According to DFT (r2SCAN), Ga6AsSb5 (R3, rhombohedral) has a unit cell dimension a of 7.390 Å, a cell parameter along the c axis of 21.12 Å, a calculated density of 5.495 g cm⁻³ and a nearest-neighbor distance averaged over all atoms of 2.573 Å.
According to SevenNet-l3i5 (machine-learned potential), Bi4SeTe5 (Imm2, orthorhombic) (remark: without LO-TO splitting) has a highest Γ-point phonon frequency of 113 1/cm.
At the PBEsol+D3(BJ) level, PbCd4S5 (Imm2, orthorhombic) shows an electron effective mass m* of 0.82 mₑ.
According to LDA+U, zirconium titanate (ZrTiO4) (I41md, tetragonal) (P = 12 GPa) has a calculated E_g^dir of 2.864 eV. Measurements on ZrTiO4 (alloy, Pbcn) at ambient pressure find a band gap of 3.65 eV (diffuse reflectance at room temperature).
At the DFT (PBEsol) level, CdHfSi2O7 (C2, monoclinic) (remark: doubtful: two programs disagree under PBEsol) shows a n(193 nm) of 2.127.
At the DFT (LDA) level, NaBaVF6 (P312, trigonal) (biaxial ε_∥ = +1%, (0001) plane) shows an average volume per atom of 15.2 Å^3/atom.
According to PBEsol+DMFT, Fe2B (I4/mcm) has a max. long-lived d moment (PM state) of 0.867 μB, a largest instantaneous d-shell magnetic moment of 1.930 μB and a mass enhancement factor of 2.111.
At the LDA (VWN) level, Re3FeCo4 (I4/mmm, tetragonal) shows a total magnetic moment per atom of 0.00 Bohr magnetons per atom.
According to DFT (LDA), Zr4S5Se2Te (P3m1, trigonal) (P = 2 GPa) has a calculated E_gap of 0.00 eV.
At the DFT (r2SCAN) level, BaBiN3 (Pm-3m) shows a calculated E_gap of 0.00 eV.
According to GFN1-xTB (tight binding), RhPd8 (I4/mmm, tetragonal) (biaxial ε_∥ = +1.5%, (001) plane) has an average volume per atom of 15.7 Å^3/atom.
At the SOGGA11-X level, Si5Ge6C (P3m1, trigonal) (uniaxial [0001] strain of +1.5%) (remark: doubtful) shows a calculated E_gap of 0.96 eV.
According to DFT (r2SCAN), TaAu (Cmme, orthorhombic) has an average volume per atom of 17.6 Å^3/atom.
At the Tersoff (force field) level, Ge (Ia-3) shows a minimum optical phonon frequency ω_min at the Γ point (imaginary modes negative) of 112.5 1/cm.
At the DFT (LDA) level, GeSiC (Ima2) shows a formation energy from the elements of 0.54 eV per atom.
According to MACE-MPA-0 (machine-learned potential), Ta3Mn8Mg (P3m1, trigonal) has a minimum optical phonon frequency ω_min at the Γ point (imaginary modes negative) of 60.52 1/cm.